{"compound": "Ca1 La2 Mg1", "space_group": "P4mm", "system": "(110) slab, 13.0 Å film", "method": "LDA", "calculated band gap [eV]": 0.00}
{"compound": "Hg2 S1 Te2 Zn1", "space_group": "I4̄m2", "system": "(100) slab, 10.9 Å film", "method": "Stillinger-Weber (force field)", "surface energy [J/m2]": 0.58}
{"compound": "O8 Pb2 Te1 U1", "space_group": "P2₁/c", "system": "neutral vacancy on the oxygen sublattice (site 2 of 4), 24-atom cell", "method": "mTASK", "calculated widest gap near the Fermi level [eV]": 1.428, "calculated gap between filled and empty levels [eV]": 1.428}
{"compound": "Pb2 S3 Sn1", "space_group": "Immm", "system": "(100) slab, 4.1 Å film", "method": "r2SCAN", "calculated band gap [eV]": 1.87}
{"compound": "Hf1 N2 Zr1", "space_group": "P6̄m2", "system": "neutral vacancy on the nitrogen sublattice, 48-atom cell", "method": "HSE06", "density of states within about 0.4 eV of the Fermi level [states/eV per atom]": 0.227}
{"compound": "C1 La1 O1", "space_group": "C2/m", "system": "(010) slab, 7.9 Å film", "method": "HSE06+D3(BJ)", "calculated band gap [eV]": 4.23}
{"compound": "Al1 Ba2 Te4", "space_group": "P2₁/m", "system": "iodine at the tellurium position (site 1 of 3), 1 in 16", "method": "r²SCAN+SOC", "remark": "doubtful", "density of states within about 0.4 eV of the Fermi level [states/eV per atom]": 0.123}
{"compound": "Cd1 O8 Zn7", "space_group": "P3m1", "system": "neutral vacancy on the oxygen sublattice (site 5 of 8), 64-atom cell, from the pure elements", "method": "r2SCAN", "formation energy [eV]": 4.21}
{"compound": "Cu2 S2 Se1 Si1", "space_group": "Imm2", "method": "PET-MAD-S 1.6 (machine-learned potential)", "volume [Å³/atom]": 18.5}
{"compound": "In5 S3 Sb3", "space_group": "Pmm2", "method": "HSE06", "onset of strong absorption (10 per μm) [eV]": 2.264, "reflectance at 589 nm [%]": 27.97, "refractive index at 589 nm": 3.204, "extinction coefficient at 589 nm": 0.344, "refractive index at 193 nm": 1.464, "extinction coefficient at 193 nm": 2.001}
{"compound": "Mg3 Sc3 Y1", "space_group": "P6₃/m", "system": "(0001) slab, 5.2 Å film", "method": "PBEsol", "calculated band gap [eV]": 0.00}
{"compound": "Al1 La1 S3", "space_group": "R3̄c", "method": "LDA", "hole mass (harmonic mean over directions) [m_e]": 0.449}
{"compound": "Ag1 Al2 Cu2", "space_group": "P4/mbm", "system": "(101) slab, 10.3 Å film", "method": "HISS", "density of states within about 0.2 eV of the Fermi level [states/eV per atom]": 0.252}
{"compound": "Co4 Fe7 Ni4 Pd4 Pt1", "space_group": "I4mm", "method": "PET-OMat-S (machine-learned potential)", "bulk modulus [GPa]": 168}
{"compound": "Ga1 Mg1 Pd2", "space_group": "P4/mmm", "system": "neutral gallium-on-palladium antisite defect, 32-atom cell", "method": "vdW-DF-C09", "density of states within about 0.4 eV of the Fermi level [states/eV per atom]": 0.362}
{"compound": "Hf3Co2Au3", "space_group": "P-62m", "method": "PBEsol+DMFT", "largest lasting moment of a d shell in the paramagnet [μB]": 0.103, "largest instantaneous moment of a d shell [μB]": 1.405, "mass enhancement of the quasiparticles": 1.136}
{"compound": "F3 In1 Tl1", "space_group": "I4/mmm", "system": "(100) slab, 8.6 Å film", "method": "HSE06", "calculated smallest direct gap [eV]": 3.804}
{"compound": "Ag1 S6 Ti3", "space_group": "R3̄", "system": "(112̄0) slab, 8.8 Å film", "method": "LDA", "density of states within about 0.2 eV of the Fermi level [states/eV per atom]": 0.430}
{"compound": "YPd2Au8", "system": "(100) film, about 7 Å thick (on the ordered crystal's own axes), with Li for the outermost Au", "method": "r2SCAN", "work function [eV]": 3.85}
{"compound": "Fe3 Pd1 Pt2", "space_group": "P4/mmm", "method": "rev-vdW-DF2", "net magnetic moment [μB/atom]": 1.60}
{"compound": "Ca1 La2 Pd1 Pt2 Sn3", "space_group": "Amm2", "system": "(110) slab, 7.9 Å film", "method": "HISS", "work function [eV]": 2.95}
{"compound": "Ir2NiCu2Al3", "space_group": "Cmm2", "system": "Co substituting for Ni, 1 in 4", "method": "r2SCAN", "lattice constant a [Å]": 5.180, "lattice constant b [Å]": 7.686, "lattice constant c [Å]": 5.217, "mean distance from the doped site to its 12 nearest neighbours [Å]": 2.657, "change in volume per atom [%]": 0.326}
{"compound": "B12 Ca1 Sn1", "space_group": "Fm3̄m", "system": "aluminum at the boron position, 1 in 48", "method": "HSE12", "remark": "doubtful: the cell isn't fully relaxed", "calculated widest gap near the Fermi level [eV]": 0.688, "calculated gap between filled and empty levels [eV]": 0.688}
{"compound": "Rh2 W1", "space_group": "I4₁/amd", "method": "PBEsol", "density of states within about 0.4 eV of the Fermi level [states/eV per atom]": 0.781}
{"compound": "Ni3 Rh1 Se8", "space_group": "P3̄m1", "system": "2D form, 1 layer", "method": "rVV10", "cleavage energy [J/m2]": 0.73}
{"compound": "Ag2 S6 Te1 V3", "space_group": "P6̄2m", "system": "copper at the silver position, 1 in 6", "method": "OFR2", "density of states within about 0.4 eV of the Fermi level [states/eV per atom]": 0.467}
{"compound": "Pd7 Pt2", "space_group": "P6̄2m", "system": "(101̄0) slab, 19.7 Å film", "method": "HSE06", "calculated band gap [eV]": 0.00}
{"compound": "wolframite-type NiMoO₄", "space_group": "P2/c", "system": "rhodium at the nickel position, 1 in 4", "method": "r2SCAN", "remark": "not the ground state", "substitution energy [eV]": 1.49}
{"compound": "Co4 Fe1 Ge1", "system": "slab model of the (100) surface, about 15 Å thick (on the ordered crystal's own axes), with Ir for the outermost Co", "method": "r2SCAN", "density of states within about 0.2 eV of the Fermi level [states/eV per atom]": 0.840, "spin polarisation near the Fermi level [%]": -48.57, "largest spin moment on one atom [μB]": 3.043}
{"compound": "H1 K1 S1", "space_group": "Cmcm", "system": "arsenic at the sulfur position, 1 in 8", "method": "BEEF-vdW", "substitution energy [eV]": 2.70}
{"compound": "Al7 Co2 Fe2", "space_group": "C2/m", "system": "nickel at the iron position, 1 in 6", "method": "PBEsol", "density of states within about 0.4 eV of the Fermi level [states/eV per atom]": 0.565, "spin polarisation near the Fermi level [%]": -11.00, "net spin moment of the cell [μB]": 4.445, "largest spin moment on one atom [μB]": 1.109}
{"compound": "Ca2 Nb2 O7", "space_group": "C2/m", "method": "MACE-MPA-0 (machine-learned potential)", "formation energy [eV/atom]": -3.03, "observed": "Ca2 Nb2 O7 (P21): formation enthalpy -3346 kJ/mol (298.15 K)"}